We ran r2SCAN on Pd9Bi2Sb in P4/mmm and found that its Im ε_inter at ħω = 3 eV is 11 and its Im ε_inter at ħω = 5 eV is 7.3. When Pd6Ca2As in R-3m is calculated with r2SCAN, the cell volume per atom is 18.0 A^3/atom. When inverse Heusler CoFe2Ge is calculated with r2SCAN, the volume dependence of the magnetic moment, ∂ln m/∂ln V is 1.14 and the bulk modulus under hydrostatic loading is 182 GPa. We ran r2SCAN on RuTiP in Pnma and found that its formation energy from the elements is -1.11 eV/atom. When Pb2CuNpO6 in C2/m is calculated with r2SCAN, the hole eff. mass (b direction) is 2.0 mₑ, the mh at 2° to [001] is 2.8 mₑ and the effective hole mass along a direction tilted 2° from the normal to the b–c plane is 10 mₑ. When C8H12N2O3 in P21 is calculated with r2SCAN+rVV10, the minimum hydrogen–oxygen bond distance d_min is 0.98 Å, the minimum hydrogen–nitrogen bond distance d_min is 1.02 Å, the minimum carbon–hydrogen bond distance d_min is 1.09 Å, the minimum carbon–oxygen bond distance d_min is 1.24 Å and the minimum carbon–nitrogen bond distance d_min is 1.33 Å. When Al5Ni3Zr2 in Cmc2_1 is calculated with r2SCAN, the stiffness coefficient c11 is 256 GPa, the stiffness coefficient c12 is 75.3 GPa, the stiffness coefficient c13 is 99.7 GPa, the stiffness coefficient c22 is 252 GPa, the stiffness coefficient c23 is 81.7 GPa and the stiffness coefficient c33 is 212 GPa. We ran r2SCAN+rVV10 shifted to the HSE06 gap on C15H15Br2Cu2N3O3 in P-1 and found that its refractive index n at 6° from [100] (λ = 589 nm) is 1.75, its n(589 nm) at 21° from c is 1.99 and its refractive index at 589 nm in a direction 16° from the b axis is 2.37. When CuScAs2 in P4/nmm is calculated with r2SCAN, the shear modulus is 52.4 GPa, the Young's modulus (Y) is 134 GPa, the ν is 0.28, the crystal density is 6.35 g cm⁻³, the bulk modulus under hydrostatic loading is 102 GPa and the universal anisotropy index A^U is 0.13. When Ag2MoO5 in C2/c is calculated with r2SCAN shifted to the HSE06 gap, the calculated offset of the absorption onset above the band gap is 0.04 eV, the threshold energy for direct absorption of 10 per micrometer is 1.01 eV and the limiting efficiency of a 0.5-micrometre-thick solar cell based on the direct absorption spectrum is 29.8 %. We ran r2SCAN on Rb3InSi5O14H2 in Cc and found that its cell volume per atom is 14.3 A^3/atom. In the lab, it shows a volume of 14.25 Å³/atom (298 K, diffraction). When ScBa2GeO6 in Fm-3m is calculated with r2SCAN, the Ba 5d partial density of states at the Fermi level per eV per Ba atom is 0.043, the Sc 3d partial density of states at the Fermi level per eV per Sc atom is 0.024, the Ge 4s partial density of states at the Fermi level per eV per Ge atom is 0.00, the Ge 4p partial density of states at the Fermi level per eV per Ge atom is 0.010 and the O 2p partial density of states at the Fermi level per eV per O atom is 0.78. When CuNi2Sc2 in C2/c is calculated with r2SCAN, the Sc-site Vzz is 1.87 ×10²¹ V/m², the EFG asymmetry (Sc) is 0.26, the Sc NQCC (absolute value) is 9.96 MHz, the highest Sc NQR frequency is 2.12 MHz, the Ni-site Vzz is 5.31 ×10²¹ V/m² and the EFG asymmetry (Ni) is 0.59. We ran r2SCAN on CuSeO4 (copper(II) selenate) in P2_1/m and found that its electron DOS mass mde is 16 mₑ, its effective density of states in the conduction band at room temperature is 1.5e+21 cm⁻³, its splitting between the lowest CB and the next like-spin CB is 0.00 eV, its effective mass of a hole (m*h) is 3.4 mₑ, its mh* (DOS) is 3.3 mₑ and its 300 K effective density of valence-band states NV is 1.5e+20 cm⁻³. When RuNiSr4O8 in Cmmm is calculated with r2SCAN+U, the formation energy from the elements is -2.40 eV/atom. When Bi2Ca2O5 in P2_1/c is calculated with r2SCAN, the bulk modulus under hydrostatic loading is 47.4 GPa.